DFT results

Calculations on ordered Mg₀.₅Zn₀.₅F₂(1 0 0) surface (P4̄2₁m, No. 113) (d_slab = 4.7 Å) with LDA yield an ionization energy of 9.3 eV.

Calculations on the (010) surface of BaZnF4 (Cmc21) (14.6 Å film) with B3LYP yield an ionization energy of 9.0 eV.

Calculations on a neutral vacancy on the Te sublattice (V_Te) in a sheet of Bi₂Te₂S (35 atoms/cell) with r²SCAN yield an ionization energy of 5.4 eV.

Calculations on TaSiC₂(112̄0) surface (R3m, No. 160) (d_slab = 6.4 Å) with r²SCAN yield an ionization energy of 4.4 eV.

With SCAN, we obtain for columbite titanium(IV) oxide(0 1 0) surface (d_slab = 11.0 Å) an ionization energy of 7.5 eV. Experimentally, TiO2 (anatase, I41/amd) has an ionisation energy of 7.3 eV (valence band maximum relative to vacuum).

Calculations on ordered Ga₀.₆Al₀.₄P₀.₈As₀.₂(1 0 0) surface (Imm2, No. 44) (d_slab = 3.9 Å) with GGA-PBE yield an ionization energy of 5.7 eV.

With HSE06@PBE, we obtain for a sheet of In10AlGaTe12 (remark: doubtful) an ionization energy of 5.7 eV.

With r²SCAN, we obtain for the (11-20) surface of CdHgTe2 (R3m) (9.4 Å film) an ionization energy of 5.3 eV.

Calculations on CuInSSe(0 1 0) surface (Cc, No. 9) (d_slab = 12.1 Å) with revPBE+D3(BJ) yield an ionization energy of 4.8 eV.

Calculations on gold sesquioxide(0 1 0) surface (Fdd2, No. 43) (d_slab = 9.6 Å) with GGA-PBE yield an ionization energy of 6.6 eV.

Calculations on a nanosheet of Janus SnSSe (3-layer slab) with PBE0@PBE (remark: doubtful) yield an ionization energy of 6.5 eV.

With PBEsol+D3, we obtain for a nanosheet of β-gallium monoselenide (2-layer slab) an ionization energy of 5.4 eV. As measured, GaSe (P-6m2) has an ionisation energy of 5.4 eV (ultraviolet photoemission in ultrahigh vacuum).

Calculations on a (110)-oriented film of aluminum monophosphide (approximately 8 Å thick) with revPBE yield an ionization energy of 5.7 eV.

With r²SCAN, we obtain for palladium diselenide(0 1 0) surface (Pa3̄, No. 205) (d_slab = 6.3 Å) an ionization energy of 5.3 eV.

With HSE06@PBE, we obtain for a nanosheet of ordered GeS₀.₅Se₀.₅ (Pmc2₁, No. 26) (layer number N = 1) an ionization energy of 5.1 eV. When GeS0.5Se0.5 (alloy, Pnma) is measured, the ionisation energy is 5.6 eV (XPS).

With GGA-PBE, we obtain for TaNbO₅(0 1 0) surface (Cm, No. 8) (d_slab = 9.6 Å) an ionization energy of 6.2 eV.

With HSE06@PBE, we obtain for aluminum orthotantalate(1 1 0) surface (I4₁md, No. 109) (d_slab = 9.2 Å) an ionization energy of 9.1 eV.

Calculations on BiSbSe₃(1 0 0) surface (Pnma, No. 62) (d_slab = 11.6 Å) with r²SCAN yield an ionization energy of 5.5 eV.

With HSE03, we obtain for a sheet of ZrSnS4 (P2/m) (4 layers) an ionization energy of 6.9 eV.

Calculations on a nanosheet of Pt₃S₃Te₂Se with GGA-PBE (remark: doubtful) yield an ionization energy of 5.0 eV.

With GGA-PBE, we obtain for LiSbSe₂(0 1 0) surface (Cm, No. 8) (d_slab = 11.2 Å) an ionization energy of 4.8 eV.

Calculations on germanium(IV) selenide(1 1 0) surface (I4̄2d, No. 122) (d_slab = 10.7 Å) with HSE06@PBE yield an ionization energy of 6.8 eV.

Calculations on the (010) surface of In2AlPAs2 (Cm) (8.3 Å film) with PBE+D3(BJ) yield an ionization energy of 5.2 eV.

With r²SCAN+D3(BJ), we obtain for In₂AlP₂As(112̄0) surface (P3m1, No. 156) (d_slab = 8.3 Å) an ionization energy of 5.6 eV.

Calculations on rutile tin(IV) oxide(1 1 0) surface (d_slab = 10.1 Å) with TPSS yield an ionization energy of 7.3 eV. In experiments on SnO2 (rutile, P42/mnm), the ionisation energy is 8.5 eV.

Calculations on In₃PAs₂(112̄0) surface (P3m1, No. 156) (d_slab = 4.2 Å) with GGA-PBEsol yield an ionization energy of 5.2 eV.

With PBE+D3(BJ), we obtain for a nanosheet of SnPtS₂Se₂ (Pm, No. 6) (3-layer slab) (remark: doubtful) an ionization energy of 5.9 eV.

With PBE+D3(BJ), we obtain for a nanosheet of HfSn₂S₆ (C2/m, No. 12) (2-layer slab) an ionization energy of 6.6 eV.

With LDA, we obtain for the (11-20) surface of KScO2 (R-3m) (7.9 Å film) an ionization energy of 4.1 eV.

Calculations on a nanosheet of 3R-tungsten(IV) sulfide (4-layer slab) with HSE06@PBE (remark: doubtful) yield an ionization energy of 5.1 eV. In experiments on WS2 (R3m), the ionisation energy is 5.74 eV (film, 1 layer).

Calculations on SnGe₂Se₃(0 1 0) surface (Cm, No. 8) (d_slab = 4.0 Å) with GGA-PBEsol yield an ionization energy of 4.9 eV.

With GGA-PBEsol, we obtain for sodium sulfhydrate(0 1 0) surface (P2₁/m, No. 11) (d_slab = 9.0 Å) an ionization energy of 5.4 eV.